DFT results

According to LDA, a Cd-for-Zn substitution (Cd_Zn) (4-fold site) in tetragonal Y2AgZn3Ga4 (P-4m2) (1/12 substitution) has an electronic DOS in a window of about ±0.4 eV centered on the Fermi energy of 0.353 states/eV per atom.
According to PBEsol, a (100) film of SrTeO4 (about 8 Å thick, with Se for the outermost O) has an electron affinity χ of 5.01 eV.
At the r2SCAN+SOC level, monoclinic ordered In0.4Al0.6P0.2As0.8 (Cm) shows a me* of 0.11 m_0.
At the PET-OMat-S (machine-learned potential) level, orthorhombic ordered AlP0.4Sb0.6 (Imm2) shows a cell volume per atom of 26.0 A^3/atom.
At the r2SCAN level, Li substituting for Mg (next to 1 Cu, 9 Mg and 2 Y) in Mg11YCu (C2/m) (9.09% Li) shows an electronic DOS in a window of about ±0.4 eV centered on the Fermi energy of 0.472 states/eV per atom.
At the LDA level, tetragonal HfIr8 (I4/mmm) (remark: doubtful: it includes the strain energy of another functional's geometry) shows a formation enthalpy of -0.26 eV/atom.
According to LDA, Tl2HgSe2 (Pbam) has a cell volume per atom of 27.0 A^3/atom.
At the PBEsol level, the tetragonal ordered W0.1Mo0.9(101) surface (P4/mmm) (9.2-Å-thick slab) shows a calculated energy gap of 0.00 eV.
At the r2SCAN+rVV10 level, a neutral O vacancy (V_O) (site 5 of 5) in monoclinic TaNbO5 (Cc) (periodic cell with 28 atoms) shows a total magnetization of the cell of 2 μ_B and a highest spin moment of any atom of 0.405 μ_B.
At the HSE06 level, the rhombohedral ScZrN2(11-20) surface (R-3m) (6.4-Å-thick slab) (remark: doubtful: it includes the strain energy of another functional's geometry) shows a surface energy of 3.04 J m-2.
According to r2SCAN, tetragonal Au6CuIn2 (P42/mnm) has an a-axis length of 8.885 Å, a lattice parameter c of 4.023 Å, a ρ of 15.42 g/cm3, a mean nearest-neighbour distance of 2.832 Å and a shortest interatomic distance of 2.744 Å.
According to AM05, tetragonal ordered Sc0.5Al0.5N (P-4m2) (remark: doubtful: it includes the strain energy of another functional's geometry) has an E_mix (ref. AlN and ScN, both F-43m) of 100.9 meV per atom.
According to optPBE-vdW, the cubic GdCu(110) surface (Pm-3m) (9.7-Å-thick slab) has a WF of 3.27 eV.
According to r2SCAN, a P-for-C substitution (P_C) (site 3 of 3) in tetragonal Ti3V3C5N (P4/mmm) (1/20 substitution) (remark: doubtful: the cells may be in different spin or electronic states, so their differences needn't come from the stated change) has an electronic DOS in a window of about ±0.4 eV centered on the Fermi energy of 0.426 states/eV per atom, a spin polarisation in the vicinity of the Fermi level of 14.47 %, a total magnetization of the cell of 2.892 μ_B and a highest spin moment of any atom of 1.241 μ_B.
At the r2SCAN level, HfZr2Pd (P4/mmm) shows an electronic DOS in a window of about ±0.4 eV centered on the Fermi energy of 0.909 states/eV per atom.
At the TM level, the hexagonal Ge5Si(10-10) surface (P-62m) (11.9 Å thick hydrogen-passivated film) (remark: doubtful: the run may have ended in a false, metastable or unconverged electronic or spin state) shows an electron affinity χ of 3.65 eV.
At the PBEsol level, tetragonal ordered TiMo0.5W0.5Co3Pt3 (I-42m) shows an electronic DOS in a window of about ±0.4 eV centered on the Fermi energy of 0.979 states/eV per atom, a spin polarisation in the vicinity of the Fermi level of -37.63 %, a highest spin moment of any atom of 1.402 μ_B and an E_mix (ref. TiMoCo3Pt3 and TiWCo3Pt3, both P-4m2) of -0.252 meV per atom.
According to HSE03, the (101) surface of LaCoSb2 (P4/nmm) (4.0 Å film) has a net magnetic moment μ of 0.52 μB per atom.
At the PET-OMat-S (machine-learned potential) level, monoclinic PdNi3 (C2/m) shows a G_Hill of 75.98 GPa, a Young's modulus E in the Hill approximation of 201.0 GPa, a Hill-averaged Poisson ratio of 0.323, a longitudinal sound velocity vl (polycrystalline) of 5.459 km/s, a transverse elastic wave velocity in the polycrystal of 2.792 km/s and a Debye temperature derived from elastic moduli of 406.4 K.
At the SG4 level, a Ca-for-Y substitution (Ca_Y) in hexagonal YCu2Al3 (P6/mmm) (1/6 substitution) shows an electronic DOS in a window of about ±0.4 eV centered on the Fermi energy of 0.273 states/eV per atom.
According to r2SCANh, orthorhombic Li2BaAsP (Fmm2) has a cell volume per atom of 20.9 A^3/atom.
At the r2SCAN level, the tetragonal Ir3Pt(100) surface (I4/mmm) (7.7-Å-thick slab) shows a surface energy of 2.85 J m-2.
According to MS0, tetragonal Cd2SPo (I-42d) (remark: doubtful: it includes the strain energy of another functional's geometry) has a formation enthalpy of -0.41 eV/atom.
At the PBEsol level, the tetragonal NdAuSb2(100) surface (P4/nmm) (6.6-Å-thick slab) shows a calculated energy gap of 0.00 eV.
At the HSE06 level, a P-for-Te substitution (P_Te) in rhombohedral BaLaTe2 (R-3m) (1/14 substitution) shows a substitutional energy of 0.37 eV.
According to PBEsol, monoclinic ordered ZrSe0.5S0.5 (Pc) has an E_mix (ref. ZrS and ZrSe, both I41md) of 25.61 meV per atom, a G_Hill of 88.23 GPa, a Young's modulus E in the Hill approximation of 219.5 GPa, a maximum zone-centre vibrational frequency of the computational cell of 324.9 1/cm, a Hill-averaged Poisson ratio of 0.244 and a longitudinal sound velocity vl (polycrystalline) of 6.274 km/s.
At the HSE03 level, a neutral Sn interstitial (Sn_i) in tetragonal CaSnN2 (I-42d) (periodic cell with 32 atoms) shows a calculated maximum bandgap in the neighbourhood of the Fermi energy of 1.061 eV and a calculated gap between the highest occupied and lowest unoccupied levels of 1.061 eV. Measurements on undoped CaSnN2 (R-3m) find a band gap of 2.3 eV (UV-vis diffuse reflectance).
According to HSE06, a W-for-Si substitution (W_Si) in akimotoite (magnesium metasilicate) (1/8 substitution) (remark: doubtful: it includes the strain energy of another functional's geometry) has a substitutional energy of 4.98 eV.
According to MACE-MPA-0 (machine-learned potential), the tetragonal RuRh2Pt(110) surface (P4mm) (7.6-Å-thick slab) has a surface energy of 2.39 J m-2.
According to OFR2, Hf substituting for Y in LaYRu2Zn (Cm) (1 in 6) (remark: doubtful: it includes the strain energy of another functional's geometry) has a substitutional energy of 0.18 eV.
At the r2SCAN+rVV10 level, tetragonal ordered Y2Ni4Al0.5Ga0.5Ge3 (I-42m) shows an electronic DOS in a window of about ±0.4 eV centered on the Fermi energy of 0.568 states/eV per atom and an E_mix (ref. Y2Ni4GaGe3 and Y2Ni4AlGe3, both P-4m2) of -0.400 meV per atom.
At the vdW-DF2 level, a neutral N vacancy (V_N) (site 1 of 3) in monoclinic Hf5ZrN5 (C2/m) (periodic cell with 33 atoms) shows an electronic DOS in a window of about ±0.4 eV centered on the Fermi energy of 0.391 states/eV per atom.